Computed values

With GLLB-SC, we obtain for MgO2Zn [P3m1, #156] a computed band-gap energy of 3.9 eV. Experimentally, Mg0.5Zn0.5O (alloy) has a band gap of 4.5 eV (film, metastable solid solution).
Calculations on NbSi6Ta2 [C222, #21] ((001) in-plane biaxial strain of +0.8%) with PBEsol yield a computed band-gap energy of 0.0 eV.
With PBE, we obtain for Hf3ZrSe5Te3 [Pm] (-4.5% biaxial strain in the (001) plane) a computed band-gap energy of 0.0 eV.
Calculations on Mg5O6Zn [C2/m, #12] ((001) in-plane biaxial strain of -1.2%) with PBE+D3 yield a computed band-gap energy of 3.9 eV.
With HSE06@PBE, we obtain for GeN8Si5 [Pm, #6] a computed band-gap energy of 5.6 eV.
Calculations on I6K3La [Fm-3m, #225] (at the lattice parameters of K3LaBr6) with HSE06@PBE yield a computed band-gap energy of 4.1 eV.
Calculations on HSeY [P-6m2, #187] ((0001) in-plane biaxial strain of +0.5%) with PBE0@PBE yield a computed band-gap energy of 2.9 eV.
With HSE06@PBE, we obtain for AsGa2P [Pm, #6] (Pm ordering, 44% unlike pairs) a computed band-gap energy of 1.9 eV. Experiment gives AsGa2P (alloy, F-43m) a band gap of 2.0 eV (300 K).